DFT results

* Mo₂FeKO₈ [P-3m1]: r2SCAN+U formation energy per atom -1.98 eV per atom
* tantalum disulfide (TaS₂) [P6₃/mmc]: r2SCAN+rVV10 formation energy per atom -1.18 eV per atom; vs lab value: formation enthalpy = -354 kJ/mol, or -1.223 eV/atom (powder, Kubaschewski's thermochemical tables)
* Pb₂SeO₄F₂ [C2/c]: DFT-r2SCAN formation energy per atom -1.55 eV per atom
* Ca₄SiN₄ [P2₁/c]: DFT-r2SCAN formation energy per atom -1.26 eV per atom
* BiSb₃Se₆ [P2₁/m]: r2SCAN+rVV10 formation energy per atom -0.30 eV per atom
* GaSrGeH [P3m1]: DFT-r2SCAN formation energy per atom -0.59 eV per atom
* CuAl2Si2O7F2 [Pnma]: DFT-r2SCAN formation energy per atom -2.96 eV per atom
* In2Sn3S7 [P21/m]: DFT-r2SCAN formation energy per atom -0.56 eV per atom
* LiOH·H₂O [C2/m]: r2SCAN+rVV10 formation energy per atom -1.39 eV per atom; vs lab value: formation enthalpy = -790.5 kJ/mol for LiOH(H2O), or -1.365 eV/atom (298 K)
* ScNiTeO₆ [P4₂nm]: r2SCAN+U formation energy per atom -1.86 eV per atom
* cubic potassium manganese fluoride: r2SCAN+U formation energy per atom -3.04 eV per atom
* cesium aluminate (CsAlO₂) [Fd-3m]: DFT-r2SCAN formation energy per atom -2.77 eV per atom
* BaN [C2/m]: r2SCAN+rVV10 formation energy per atom -0.69 eV per atom
* MoLa₂O₆ [I-42m]: DFT-r2SCAN formation energy per atom -3.10 eV per atom
* Ba3WO5Cl2 [Cmcm]: DFT-r2SCAN formation energy per atom -2.97 eV per atom
* V3Si2O8 [Pc]: r2SCAN+U formation energy per atom -2.73 eV per atom